Simulation summary

crystal; symmetry; observed; theory; remark; cell volume per atom [A^3/atom]
trigonal Ta3HfC2As2; P3m1, trigonal; -; PBEsol; -; 14.2
orthorhombic CoZr3; Cmcm, orthorhombic; volume = 19.83 Å³/atom (diffraction); r2SCAN; -; 19.8
orthorhombic Al5Cr2V2; Immm, orthorhombic; -; PBEsol; -; 13.8
rhombohedral Pt6Ba2SiAs; R-3m, rhombohedral; -; MACE-MPA-0 (machine-learned potential); -; 21.7
orthorhombic In2TeMoO8; Cmmm, orthorhombic; -; r2SCAN+D3(BJ)-ATM; -; 12.2
monoclinic CdC4N2H4Cl2; C2/m, monoclinic; volume = 12.78 Å³/atom (295 K, diffraction); PBEsol; -; 13.0
Ba4In3GaBi4; P3m1; -; PBEsol; -; 35.2
monoclinic MnBaAs2O8; C2/m, monoclinic; -; HSE06; not the ground state; 14.1